Simulation summary

Within r²SCAN+rVV10, Sr₂Zn₂O(BO₃)₂ in P312 is found to have a ΔE_f of -2.6 eV atom⁻¹.
Ca₅Ir₉Si₄ in R3̄m was studied in r2SCAN, where its crystal density equals 11.15 g/cc, its formation energy ΔE_cp relative to the most competing phases equals 44 meV/atom, its cohesive energy E_c equals 5.95 eV atom⁻¹ and its N(E_F) equals 0.36 per eV per atom.
YCrO₄ in I4₁/amd was studied in PBE+U, where its ΔE_f equals -2.8 eV atom⁻¹.
KLiMn₂O₄ in Pmn2₁ was studied in r²SCAN+U+rVV10, where its ΔE_f equals -2.0 eV atom⁻¹.
PaRh₆As₄ in P6̄m2 was studied in PBEsol, where its Allen–Dynes logarithmic average frequency equals 10.7 meV, its λ_L (clean limit) equals 138 nm, its ξ_0 (clean limit) equals 79 nm, its relative width of the superconducting gap distribution on the Fermi surface equals 39 % and its λ⟨ω²⟩ equals 119 meV².
Within r²SCAN+rVV10, RbAuS in P21/m is found to have a rigidity modulus of 6 GPa and an elastic modulus (E) of 15 GPa.
InAlO₃ in P6₃/mmc was studied in r2SCAN, where its ΔE_f equals -2.5 eV atom⁻¹.
RbC₂O₂ in C2/m was studied in r2SCAN, where its mean atomic volume equals 16 Å³/atom.
Within r2SCAN, MgRu4Sn3 in R3 is found to have a crystal density of 9.78 g/cc, a formation energy ΔE_cp relative to the most competing phases of 145 meV/atom, a cohesive energy E_c of 4.60 eV atom⁻¹ and a N(E_F) of 0.73 per eV per atom.
Within r2SCAN, CdAs₂Te₂ in C222₁ is found to have an O₂ uptake by weight in the first reaction step of 9.3 %.
antifluorite Mg2Ge in Fm-3m was studied in r2SCAN, where its ΔE_f equals -0.4 eV atom⁻¹. As measured, it has a formation enthalpy of -114 kJ/mol.
Within r2SCAN, Ho₃Cu₄Sn₄ in C2/m is found to have an ε_d of occupied Cu states of -3.24 eV.
Ni₃PdO₄ in Pm3̄m was studied in r²SCAN+U, where its calculated smallest direct gap equals 1.28 eV.
Within r²SCAN+U, WF₃ in R32 is found to have a net magnetic moment μ of 0.0 μB per atom.
EuPdAs in P63/mmc was studied in r2SCAN, where its rigidity modulus equals 34 GPa and its elastic modulus (E) equals 90 GPa.
Within r2SCAN, KCuTiSe₃ in Cmc2₁ is found to have a mean atomic volume of 24 Å³/atom.
Ba2MnTeO6 in Fm-3m was studied in r²SCAN+U+rVV10, where its crystal density equals 6.66 g/cc and its formation energy ΔE_cp relative to the most competing phases equals -67 meV/atom.
SrCaSi in Pnma (gap: HSE06, wavelength: 589, thickness: 500) was studied in r2SCAN, where its calculated E_P at the smallest direct gap equals 2.03 eV.
Pb₃Zn₃WO₆(PO₄)₂ in P321 was studied in DD-RSH-CAM with spin-orbit coupling, where its calculated energy gap equals 5.7 eV.
SiO₂ in I4/mcm was studied in HSE06, where its net magnetic moment μ equals 0.0 μB per atom.
Within r2SCAN, K2PaF7 in C2/c is found to have a mean atomic volume of 15 Å³/atom. When it is measured, the volume is 15.44 Å³/atom (diffraction).
Within r²SCAN+U+rVV10, Rb3Mn2Cl7 in I4/mmm is found to have a crystal density of 3.10 g/cc and a formation energy ΔE_cp relative to the most competing phases of -1 meV/atom. In experiments on it, the density is 3.04 g/cm³ (Sr3Ti2O7 type, pycnometry).
Within r2SCAN, RuSbO₄ in I4₁md is found to have a crystal density of 7.04 g/cc and a cohesive energy E_c of 4.72 eV atom⁻¹.
Within r²SCAN+rVV10, LiBiCu₂O₄ in P4/mmm is found to have a maximum local moment m_max of 0.48 μ_B, a μ_0M_s of 0.00 T and an E(lowest non-FM order) − E(FM) of -39.3 meV per magnetic atom.
Ni5Te3 in I4/mmm was studied in r²SCAN+rVV10, where its mean atomic volume equals 17 Å³/atom.
Within HSE06, TlBi₂O₄I in P4/mmm is found to have a calculated energy gap of 2.2 eV.
KAu₂ in Fd3̄m (non-spin-polarized) was studied in r2SCAN, where its mean atomic volume equals 22 Å³/atom. In the lab, KAu2 (P63/mmc) shows a volume of 22.34 Å³/atom (diffraction).
V2O5 in R3 was studied in r²SCAN+U, where its ΔE_f equals -2.2 eV atom⁻¹. As measured, V2O5 (Pmmn) has a formation enthalpy of -2.298 eV/atom (298 K).
MnZnSb in P2₁/m was studied in r2SCAN, where its mean atomic volume equals 19 Å³/atom.
NaFeS₂ in P1 was studied in r2SCAN, where its calculated energy gap equals 0.8 eV.
Zr(HPO₃)₂ in P3̄m1 was studied in r²SCAN+D4, where its area-normalized exfoliation energy equals 15.2 meV Å⁻², its monolayer ionization potential equals 6.92 eV, its areal magnetization of an isolated monolayer equals 0 μB per nm², its calculated minimum vertical gap of the isolated monolayer minus its band gap equals 0.00 eV and its calculated band gap increase from bulk to freestanding monolayer equals 0.07 eV.
Within PBE, CeNi₂Bi₂ in C2/m is found to have a ΔE_f of -0.3 eV atom⁻¹.